Q: What does PBE give for Pt2PdSi in Pnma?
A: The D_calc is 14.50 g/cc, the energy above the convex hull of competing phases is 11 meV per atom, the cohesive energy (E_coh) is 5.39 eV atom⁻¹ and the density of states at the Fermi level is 0.27 per eV per atom.

Task: estimate the an optimally tuned hybrid (PBE-based) result for Na3MgSbTe in R3m.
Answer: tuned amount of Fock exchange in the short range 43.9 % and spread of the Wannier function used for tuning 3.33 Å²

Task: estimate the r2SCAN result for Zr2Ir2Si in I4/mmm (no spin).
Answer: D_calc 10.04 g/cc, cohesive energy (E_coh) 6.31 eV atom⁻¹ and density of states at the Fermi level 1.043 per eV per atom

Q: What does r2SCAN give for ScZrGe in Pnma?
A: The maximum atomic magnetic moment μ_max is 0.56 μB, the magnetization is 0.31 T, the Fermi-level spin polarization magnitude is 6 % and the energy change from FM to the most stable non-FM ordering is 10 meV per magnetic atom.

Q: What does r²SCAN+U give for Cu3Fe4ScO12 in Im-3?
A: The D_calc is 5.50 g/cc.

Task: estimate the HSE06 result for TaW3SiP in C2.
Answer: calculated band gap 0.00 eV

Task: estimate the r2SCAN result for InIrF6 in R-3.
Answer: total magnetic moment per atom 0.00 μB per atom

Q: What does r2SCAN give for MgAl2O4 (magnesium aluminate) in P2/c?
A: The D_calc is 3.57 g/cc and the cohesive energy (E_coh) is 6.07 eV atom⁻¹.
Experimentally, MgAl2O4 (Fd-3m) has a density of 3.6 g/cm³ and a cohesive energy of 6.101 eV per atom.

Task: estimate the r²SCAN+U result for CsCoO2 in C2.
Answer: calculated lowest direct bandgap 1.55 eV

Task: estimate the HSE06 result for Pb2HfO4 in I4/mmm.
Answer: formation enthalpy -2.00 eV atom⁻¹

Task: estimate the r²SCANh result for Li2MgS2 in P-4m2.
Answer: total magnetic moment per atom 0.00 μB per atom

Q: What does PBEsol against the same mixture give for Na3La3Mo20S46 in P1 (compare: mixture)?
A: The formation energy with respect to competing phases (PBEsol) is 31 meV per atom.

Q: What does PBE give for K2MoRe2As3 in Amm2?
A: The calculated band gap is 0.00 eV.

Task: estimate the rev-vdW-DF2 result for GaCl3 (gallium trichloride) in C2/m.
Answer: total magnetic moment per atom 0.00 μB per atom

Task: estimate the r²SCAN+U result for Na3Mo2Br9 in Cm.
Answer: maximum atomic magnetic moment μ_max 2.31 μB, magnetization 0.00 T and energy change from FM to the most stable non-FM ordering -37 meV per magnetic atom

Q: What does G0W0 from r²SCAN give for Li2ScTa2N5 in C2/m (start: r²SCAN)?
A: The minimum direct gap from r²SCAN-based G₀W₀ is 1.36 eV and the minimum direct gap minus fundamental gap from G0W0 on top of r2SCAN is 0.16 eV.

Task: estimate the r2SCAN result for Dy2O3 (dysprosium oxide) in R-3c.
Answer: D_calc 8.54 g/cc and energy above the convex hull of competing phases 49 meV per atom
Experiment gives Dy2O3 (Ia-3) a density of 8.1 g/cm³ (X-ray density).

Task: estimate the r2SCAN result for beta-barium orthotitanate.
Answer: cell volume per atom 17.8 Å3/atom
Experiment gives it a volume of 17.61 Å³/atom (diffraction).

Q: What does r²SCAN+rVV10 give for ClF3 (chlorine trifluoride) in C2/m?
A: The total magnetic moment per atom is 0.00 μB per atom.

Q: What does r²SCAN with spin-orbit coupling, self-consistent give for FeIr3 in Cmmm?
A: The MCA constant K from self-consistent r2SCAN calculations is 2.81 MJ/m³ and the magnetocrystalline anisotropy energy (MAE) per magnetic atom from self-consistent r²SCAN calculations is 0.971 meV.

Q: What does PBE give for low-temperature orthorhombic sodium cyanide in Pmmn?
A: The D_calc is 1.63 g/cc, the energy above the convex hull of competing phases is 193 meV per atom and the cohesive energy (E_coh) is 4.92 eV atom⁻¹.
In experiments on NaCN (cubic, Fm-3m), the density is 1.595 g/cm³ (293 K).

Q: What does PBE give for Th2OsTe2 in P-3m1?
A: The total magnetic moment per atom is 0.00 μB per atom.

Q: What does r2SCAN give for Ba4ZnTiOs2O12 in P4/mmm?
A: The calculated band gap is 0.00 eV.

Q: What does r²SCANh give for CsLiTe in P4/nmm?
A: The calculated band gap is 3.18 eV.